Computed values

Crystal  Symmetry  System  Functional  Remark  Result  experiment
BeGeP2  I-42d  -  DFT (r2SCAN)  -  lowest optical-branch frequency at the BZ center (negative for an imaginary mode) 144.8 cm-1; direction-averaged lattice contribution to the thermal conductivity at room temperature 66.11 W/m-K; in-plane (⊥ c) lattice thermal conductivity at room temperature 65.10 W/m-K; phonon thermal conductivity along the c-axis at room temperature 68.11 W/m-K; direction-averaged lattice contribution to the thermal conductivity at room temperature with every element isotopically pure 79.93 W/m-K  -
SOBr2  P21/m  -  r2SCAN+D3(BJ)  without LO-TO splitting  maximum zone-center phonon frequency (no LO-TO splitting) 1228 cm-1  -
FeCr2S4  C2/m  at 6 GPa  DFT (r2SCAN)  -  mean atomic volume 13 Å³ per atom  FeCr2S4 (Fd-3m) at ambient pressure: volume = 17.85 Å³/atom (diffraction)
YNb3Al8  R3m  -  DFT (PBEsol)  -  density of electronic states g(E) within roughly 0.4 eV on either side of the Fermi level 0.467 states/eV per atom; G_VRH 86.01 GPa; E_VRH 209.3 GPa; single-crystal elastic constant C11 239.2 GPa; single-crystal elastic constant C12 68.56 GPa; single-crystal elastic constant C13 71.84 GPa  -
Pt4NiAu  P4/mmm  -  DFT (r2SCAN)  doubtful  G_VRH 66.10 GPa; E_VRH 181.2 GPa; single-crystal elastic constant C11 366.9 GPa; single-crystal elastic constant C12 155.9 GPa; single-crystal elastic constant C13 196.0 GPa; single-crystal elastic constant C33 283.4 GPa  -
BaPd2Pt2Ag  Imm2  -  hybrid DFT (HSE06)  -  density of electronic states g(E) within roughly 0.2 eV on either side of the Fermi level 0.328 states/eV per atom  -
bismuthinite (Bi2S3)  Pnma  -0.8% uniaxial strain along [001]  HSE06+D3(BJ)  -  computed E_g 1.8 eV  unstrained Bi2S3 (orthorhombic, Pnma): band gap = 1.3 eV
Sr2TlInBr5Cl  P1  -  DFT (r2SCAN)  -  Γ-point frequency of the computational cell's topmost phonon branch 209.1 cm-1; ΔE_mix vs. R3 Sr2TlInBr6 and R3 Sr2TlInCl6 0.445 meV/atom  -
SrCu5  F-43m  -  AM05  doubtful: it includes the strain energy of another functional's geometry  ΔH_f 0.1 eV atom⁻¹  -
Y2AgSn  Fm-3m  -  AM05  -  density of electronic states g(E) within roughly 0.2 eV on either side of the Fermi level 0.977 states/eV per atom; mean Fermi velocity ⟨v_F⟩ 2.334 10⁵ m/s  -
Ti3Nb2Zn  Cmmm  -  DFT (r2SCAN)  -  mean atomic volume 17 Å³ per atom  -
IrPd  P4/mmm  -  r2SCAN+rVV10  -  basal-plane ρλ 4.974 10⁻¹⁶ Ω m²; ρ_0 × λ (∥ c) 4.804 10⁻¹⁶ Ω m²  -